Calculated properties

When NiCo3 (Pm-3m) is calculated with DFT (LDA), the net moment is 1.38 μB/atom.
When Mg6SSe5 (No. 8) is calculated with PET-OMAD-S (machine-learned potential), the bulk modulus is 48 GPa.
When cristobalite-type BAsO4 ((001)-plane biaxial strain: +3%) is calculated with DFT (PBEsol), the volume is 12.0 Å³/atom. Experiment gives unstrained BAsO4 (I-4) a volume of 11.26 Å³/atom (diffraction).
When SnGeO4 (No. 31) is calculated with DFT (PBE), the longest distance from Sn to its first shell of neighbours is 2.101 Å.
We ran DFT (PBEsol) on LaBi3 (No. 221) and found that its density of states within about 0.2 eV of the Fermi level is 0.562 states/eV per atom.
When VHfCN (No. 160) ((0001)-plane biaxial strain: -0.5%) is calculated with DFT (PBEsol), the density of states within about 0.2 eV of the Fermi level is 0.427 states/eV per atom, the mean Fermi velocity is 4.171 10⁵ m/s, the energy relative to the unstrained cell is 0.944 meV/atom and the mean in-plane stress, positive in tension is -2.944 GPa.
When TiNi2Al (Fm-3m) is calculated with DFT (PBE), the volume is 12.8 Å³/atom.
We ran DFT (PBEsol) on NbCo2Al (No. 123) and found that its volume is 12.4 Å³/atom.